Simulation summary

| Formula | Space group | Functional | Result | experiment |
|---|---|---|---|---|
| Ag2Se | P212121 | PBE | unit-cell parameter a 4.528 angstrom; lattice parameter b 7.082 angstrom; cell length c 7.688 angstrom; density ρ 7.939 g/cm^3; average nearest-neighbor distance ⟨dNN⟩ 2.678 angstrom; closest atom–atom distance 2.669 angstrom | a = 4.333, b = 7.062, c = 7.764 Å (diffraction, on the paper's own axes), density 8.24 g/cm³ (α, orthorhombic, X-ray) |
| Pb₂SnS₃ | I4/mmm | PBE | unit-cell parameter a 4.212 angstrom; cell length c 17.86 angstrom; density ρ 6.593 g/cm^3; average nearest-neighbor distance ⟨dNN⟩ 2.943 angstrom; closest atom–atom distance 2.922 angstrom | - |